DFT results

Ba3Hf2SnO9 (Pmmm), on the lattice of Ba3Ti2SnO9 | DFT-HSE06 | calculated direct band gap 4.940 eV
A15 SnNb3 (No. 223) | DFT-PBE | atomic volume 18.8 A^3/atom; vs observed: volume = 18.64 Å³/atom (diffraction)
WRbN2F (No. 123) | DFT (LDA) | DOS within ~0.2 eV of EF 0.340 states/eV per atom
barium hafnium vanadium oxide (BaHfV2O7) (No. 74) | DFT-r2SCAN | atomic volume 12.2 A^3/atom
IrNi3Si8 (P4/mmm) | SevenNet-l3i5 (machine-learned potential) (remark: doubtful: it relaxed to a cell whose proportions differ from the given one's by over 8%) | formation energy from the elements -0.41 eV per atom
PdCu5 (C2/m), +0.8% biaxial strain in the (010) plane | DFT-PBEsol | calculated E_gap 0.00 eV
Ba2CaTeO6 (Fm-3m), at 3 GPa | r2SCAN+SOC | atomic volume 14.5 A^3/atom
ordered Ta0.5Nb0.5P (No. 44), under biaxial strain of +2% in the (001) plane | PET-MAD-S 1.6 (machine-learned potential) | strain energy 12.13 meV/atom | mean biaxial stress (tension positive) 6.029 GPa
Li8TaO6 (R-3) | PET-OMat-S (machine-learned potential) | C44 68.48 GPa | ν (Hill average) 0.278 | polycrystalline P-wave velocity 6.433 km s⁻¹ | transverse acoustic velocity vT in polycrystalline form 3.570 km s⁻¹ | ΘD (elastic) 572.2 K
aluminum tantalum oxide (AlTaO4) (No. 36), under biaxial strain of +0.75% in the (001) plane | MACE-MPA-0 (machine-learned potential) | strain energy 1.224 meV/atom | mean biaxial stress (tension positive) 2.137 GPa
ordered InAl0.5Ga0.5MgO4 (No. 6), uniaxially strained by +3% along [001] | SevenNet-l3i5 (machine-learned potential) | atomic volume 11.9 A^3/atom
Sr2BaGe3O9 (No. 123), +4.5% (110) biaxial strain, out-of-plane dimension fixed | DFT-PBEsol | calculated E_gap 0.00 eV
titanium nickel silicide (Ti2NiSi6) (No. 139) | DFT-PBEsol | DOS within ~0.2 eV of EF 0.467 states/eV per atom
cubic antiperovskite AlLa3N | DFT-r2SCAN | DOS within ~0.2 eV of EF 0.458 states/eV per atom
praseodymium palladium indium oxide (PrPdInO4) (No. 107) | DFT-PBE | ρ_calc 7.589 g cm⁻³ | average nearest-neighbour interatomic distance 2.165 Å | length of lattice vector a 3.995 Å | unit-cell parameter c 11.69 Å | mean Pr-site bond distance (CN = 4) 2.343 Å
K2SeBr6 (No. 225), at 2 GPa | PBE+D3 | atomic volume 29.6 A^3/atom; vs observed: K2SeBr6 (Fm-3m) at ambient pressure: volume = 30.91 Å³/atom (diffraction)